DFT results

Within HSE06, Bi substituting for Se in a sheet of MgPSe3 (1 in 24) is found to have an a of 6.442 Å, a z_max − z_min of the atomic positions of 4.042 Å, a mean distance between the dopant and the closest atom of 2.584 Å and a ΔA_atom/A_atom of 0.603 %. The (110) surface of Ba2SeTe (P4/mmm) (10.1 Å film) was studied in HSE06, where its surface formation energy equals 0.26 J/m². Within r2SCAN, a neutral Pd-site vacancy in palladium selenide (Pd₂Se₃) (R3̄c, rhombohedral) (30-atom cell) is found to have a D(E) averaged from about 0.4 eV below to about 0.4 eV above EF of 0.492 states/eV per atom. Within PBEsol, the (110) surface of RuCuGa2 (P4/mmm) (8.8 Å film) is found to have a WF of 4.77 eV. Within PBEsol, a neutral Pd-site vacancy in intermetallic Sc₄Pd₂Al (R3̄m, rhombohedral) (28-atom cell) is found to have a D(E) averaged from about 0.4 eV below to about 0.4 eV above EF of 0.951 states/eV per atom. the (101̄0) intermetallic ZnIr₂Sn₂ surface (P3̄m1, trigonal) (11.3 Å film) was studied in HSE06 (remark: doubtful: it includes the strain energy of another functional's geometry), where its surface formation energy equals 1.65 J/m². Within r2SCAN+rVV10, Mn₆BGe₂ (P6̄2m, hexagonal) is found to have a D(E) averaged from about 0.4 eV below to about 0.4 eV above EF of 0.481 states/eV per atom, a near-EF spin polarization of -35.80 % and a maximum spin magnetic moment on a single atom of 3.374 Bohr magnetons. Within PBEsol, a (101̄0) slab of tantalum iron germanide (TaFeGe) (P6̄2m, hexagonal) (21.4 Å film) is found to have a WF of 4.26 eV. Within SCAN+rVV10, a Mg substitutional on Ir in A15 Ti₃Ir (25% Mg) is found to have a D(E) averaged from about 0.4 eV below to about 0.4 eV above EF of 1.326 states/eV per atom. Within HSE06, Li substituting for Zn (site 3 of 6) in Mg2Zn6S5Se3 (P3m1) (1 in 18) is found to have a calculated maximum gap around the Fermi energy of 2.633 eV and a calculated HOMO-LUMO energy gap ΔEHL of 0.000 eV. Within PET-OMat-S (machine-learned potential), Pt substituting for Ir in Ca2IrRh3 (R-3m) (1 in 4) is found to have a substitution energy E_sub of -0.97 eV. Within LDA, a (010) slab of scandium indium nitride (ScIn₂N₃) (Immm, orthorhombic) (9.3 Å film) is found to have an IP of 4.51 eV. magnesium palladium telluride (MgPd₇Te₂) (I4/mmm, tetragonal) was studied in PBEsol, where its D(E) averaged from about 0.4 eV below to about 0.4 eV above EF equals 0.435 states/eV per atom. intermetallic Pu₂Ni₂In (P4/mbm, tetragonal) was studied in PBEsol+SOC (remark: not the ground state), where its calculated bandgap equals 0.00 eV. Within PBEsol, the (100) intermetallic SrAu₂ZnSn surface (I4̄m2, tetragonal) (4.4 Å film) is found to have a WF of 3.67 eV. Within r2SCAN, a neutral Al vacancy (site 3 of 5) in Ag3Al5 (P1) (32-atom cell) is found to have an average outward displacement of the defect's nearest neighbors of -0.025 Å and a largest displacement of a host atom of 0.062 Å. Within HSE06, a (100) slab of potassium silver fluoride (KAgF₃) (Pnma, orthorhombic) (6.2 Å film) (remark: doubtful: it includes the strain energy of another functional's geometry) is found to have a surface formation energy of 0.10 J/m². Pb4S3Se (Pmmn) was studied in HSE12, where its calculated minimum vertical band gap equals 1.012 eV. Within r2SCAN, rock-salt SnSe is found to have a volume of 27.1 Å³ per atom. Experimentally, it has a volume of 27.27 Å³/atom (diffraction). Cd₄Zn₃SeS₆ (C2, monoclinic) (middle pair) was studied in HISS, where its calculated maximum gap around the Fermi energy equals 2.695 eV and its calculated HOMO-LUMO energy gap ΔEHL equals 2.695 eV. Within PBEsol, the (110) surface of LaPtAs (I41md) (7.4 Å film) is found to have an IP of 3.61 eV. MgIn₂Po₄ (I4̄, tetragonal) was studied in HSE06, where its calculated maximum gap around the Fermi energy equals 1.001 eV and its calculated HOMO-LUMO energy gap ΔEHL equals 1.001 eV. Within PBEsol, a (100) film of intermetallic CaPt₂Ga₂ (about 8 Å thick (on the ordered crystal's own axes)) is found to have a D(E) averaged from about 0.2 eV below to about 0.2 eV above EF of 0.443 states/eV per atom. cesium oxide (CsO) (Cmce, orthorhombic) was studied in PBEsol, where its volume equals 25.2 Å³ per atom. In the lab, CsO (Immm) shows a volume of 26.11 Å³/atom (diffraction). A neutral Zn-site vacancy (site 2 of 2) in intermetallic NbPt₁₂Zn₃ (P4/mmm, tetragonal) (32-atom cell, from the pure elements) was studied in r2SCAN+SOC (remark: doubtful: it includes the strain energy of another functional's geometry), where its formation energy equals 2.17 eV. Hf3WC4 (C2/m) was studied in PET-OMAD-S (machine-learned potential), where its volume equals 11.6 Å³ per atom. the (110) Al₂SiTe surface (I4̄2d, tetragonal) (10.5 Å film) was studied in HSE06, where its calculated minimum vertical band gap equals 1.292 eV. Within r2SCAN+rVV10, a neutral Cl-site vacancy in TlGeVCl₆ (P312, trigonal) (27-atom cell) is found to have a net spin magnetization integrated over the cell of 7 Bohr magnetons and a maximum spin magnetic moment on a single atom of 2.243 Bohr magnetons. A neutral O-site vacancy (next to 2 Pd) in radium palladium oxide (Ra₂PdO₃) (Immm, orthorhombic) (30-atom cell, from the pure elements) was studied in r2SCAN, where its formation energy equals 3.24 eV. Within r2SCAN, strontium copper manganese selenide (SrCuMnSe₃) (P2₁/m, monoclinic) is found to have a D(E) averaged from about 0.4 eV below to about 0.4 eV above EF of 0.451 states/eV per atom, a near-EF spin polarization of 75.53 % and a maximum spin magnetic moment on a single atom of 4.160 Bohr magnetons. Within optB88-vdW, a P substitutional on C in lanthanum cobalt copper carbide (LaCo₃CuC) (P6/mmm, hexagonal) (1 in 6) (remark: doubtful: it includes the strain energy of another functional's geometry) is found to have a substitution energy E_sub of -0.88 eV. the (010) intermetallic HfZr₃Nb surface (P1̄, triclinic) (21.0 Å film) was studied in optB88-vdW, where its WF equals 4.05 eV.